DFT results

CsSnF2Br in Cm, neutral Li_i defect, 35 atoms per supercell by optPBE-vdW → theoretical maximum gap around the Fermi energy 2.031 eV, theoretical E_LUMO − E_HOMO 0.666 eV
CrF5 in C2/c, neutral Cu_i defect, 36 atoms per supercell by HSE03 (remark: doubtful) → theoretical maximum gap around the Fermi energy 0.319 eV
α-SrSiO3 in C2/c, Ba substituting for Sr (site 1 of 2), 1 in 6 by DFT-PBEsol → theoretical maximum gap around the Fermi energy 4.619 eV, theoretical E_LUMO − E_HOMO 4.619 eV
CuBS2 in I-42d by DD-PBE0 → theoretical maximum gap around the Fermi energy 2.624 eV, theoretical E_LUMO − E_HOMO 2.624 eV; vs lab value: band gap 3.61 eV (powder, UV-Vis diffuse reflectance)
Cd5ZnSe6 in P3m1, neutral Zn_Se defect (site 5 of 6), 36 atoms per supercell by DSH (remark: doubtful: the moment doesn't fit the electron count, so bands are partly filled on this k-mesh) → theoretical maximum gap around the Fermi energy 0.927 eV, theoretical E_LUMO − E_HOMO 0.000 eV, net μ_spin per cell 1.5 μB, largest local magnetic moment (spin contribution) 0.190 μB
In3Ga3P4Sb2 in Pmm2 by DFT (r2SCAN) → theoretical maximum gap around the Fermi energy 0.377 eV, theoretical E_LUMO − E_HOMO 0.377 eV
Sn2Ge6Se7Te in Pm, neutral Se vacancy (site 4 of 7), 32-atom cell by hybrid DFT (HSE06) → theoretical maximum gap around the Fermi energy 0.487 eV, theoretical E_LUMO − E_HOMO 0.487 eV
RhSi3As2 in P1 by LDA+U (remark: doubtful) → theoretical maximum gap around the Fermi energy 0.312 eV, theoretical E_LUMO − E_HOMO 0.312 eV
Na2CdSnCl6 in R3 by N12 → theoretical maximum gap around the Fermi energy 2.916 eV, theoretical E_LUMO − E_HOMO 2.916 eV
Al2B5N7 in C2, P_N defect (site 1 of 4), x_P = 3.57% by hybrid DFT (HSE06) → theoretical maximum gap around the Fermi energy 4.092 eV, theoretical E_LUMO − E_HOMO 4.092 eV
Pb4Sn4SeTe7 in Cm by hybrid DFT (HSE06) (remark: doubtful: the cell may not be fully relaxed) → theoretical maximum gap around the Fermi energy 0.549 eV, theoretical E_LUMO − E_HOMO 0.549 eV
Ca3SnF2 in Cmcm by HSEsol → theoretical maximum gap around the Fermi energy 1.446 eV, theoretical E_LUMO − E_HOMO 1.446 eV